Compound	Space group	Case	experimental value	Theory	Remark	Result
TaCu	Pm3̄m	-	-	GGA-PBE	-	mean Fermi velocity 3.706 10⁵ m/s
B11 TiAg	P4/nmm	at 6 GPa	-	r²SCAN	doubtful	density of states within about 0.2 eV of the Fermi level 0.391 states/eV per atom; mean Fermi velocity 4.316 10⁵ m/s
ordered RuGe₀.₅Si₀.₅	P2₁	-	-	PET-OMat-S (machine-learned potential)	-	lowest optical phonon at the zone centre (negative if imaginary) 122.8 cm⁻¹
Ge₃N₄	I4̄3d	-	-	LDA	-	energy relative to the P63/m structure 39.79 meV/atom
Mn2CoAu	P4/mmm	+3.6% shear strain between [110] and [001]	-	GGA-PBEsol	not the ground state	mean distance to the nearest neighbour 2.513 Å; shortest distance from Co to its first shell of neighbours 2.458 Å; longest distance from Co to its first shell of neighbours 2.542 Å
rock-salt SnSb	Fm-3m	-	volume = 28.79 Å³/atom (diffraction)	r²SCAN+D3(BJ)	-	volume 28.3 Å³/atom
w-BN	P63mc	-1.2% uniaxial strain along [1-100]	unstrained BN (h-BN, P63/mmc): band gap = 5.97 eV (approximate)	GFN1-xTB (tight binding)	-	calculated band gap 9.60 eV
TaNb2V2N5	R3m	at 4 GPa	-	GGA-PBE	-	density of states within about 0.2 eV of the Fermi level 0.630 states/eV per atom
Bi₃SbTe₆	Cm	+2% (100) biaxial strain	-	GFN1-xTB (tight binding)	-	volume 30.6 Å³/atom
In₃Sb₂As	C222	-	-	GGA-PBE	-	density 5.376 g/cm³; mean distance to the nearest neighbour 2.765 Å; lattice constant a 6.488 Å; lattice constant b 19.43 Å; lattice constant c 6.498 Å
quartz (SiO₂)	P3₂21	-	formation enthalpy = -910.7 kJ/mol (alpha quartz, single crystal, 298.15 K)	r²SCAN	doubtful: it includes the strain energy of another functional's geometry	energy of formation -3.06 eV/atom
Hg₃S₂Se	Imm2	-	-	GGA-PBEsol	-	lowest optical phonon at the zone centre (negative if imaginary) 22.63 cm⁻¹
LuScTa₂O₈	C2	-3% (001) biaxial strain	-	PBE0	-	calculated smallest direct gap 6.212 eV
HgGa2S4	P1	-	-	GGA-PBEsol	-	mean electron mass 0.18 m_e
wurtzite MgTe	-	-1% (0001) biaxial strain	unstrained MgTe (β, wurtzite, P63mc): band gap = 3.49 eV (direct)	HSE	-	calculated smallest direct gap 3.148 eV
HfNiAl	P6̄2m	-	-	PET-OMat-S (machine-learned potential)	-	volume 15.6 Å³/atom